| Formula | Space group | System | Method | Result | lab value |
|---|---|---|---|---|---|
| CdMnO2 | R-3m | +2.4% biaxial strain in the (0001) plane | SevenNet-l3i5 (machine-learned potential) | energy relative to the unstrained cell 7.929 meV/atom; mean in-plane stress, positive in tension 4.217 GPa | - |
| Cu3Au-type MnNi₃ | - | - | DFT (PBE) | magnetic moment 1.15 μB/atom | saturation moment per atom = 1.1 μB (Cu3Au(L1_2) type, ordered, extrapolated to 0 K, highest reported value) |
| GeS | Cmcm | - | rVV10 | energy relative to the Pnma structure 45.92 meV/atom | - |
| C3 Mo2 Ta1 | P6̄m2 | -1.6% axial strain in the [0001] direction | DFT (PBE) | volume 10.7 Å³/atom | - |
| Al1 C2 Ga1 Ti4 | P6̄m2 | - | SevenNet-0 (machine-learned potential) | volume 13.9 Å³/atom | - |
| SiS2 | - | sheet, on the lattice of GeS2 | PBE+SOC | ionization potential 5.83 eV | - |
| Pt1 S1 Se3 V1 | P3m1 | - | DFT (PBE) | density of states within about 0.2 eV of the Fermi level 0.463 states/eV per atom; spin polarisation near the Fermi level 75.54 %; largest spin moment on one atom 1.744 μB | - |
| L12 Ni₃Fe | Pm3̄m | - | MS2 | density of states within about 0.2 eV of the Fermi level 0.612 states/eV per atom; mean Fermi velocity 3.799 10⁵ m/s; spin polarisation near the Fermi level -56.26 %; largest spin moment on one atom 3.090 μB | ordered moment = 2.97 μB (for Fe, neutron diffraction) |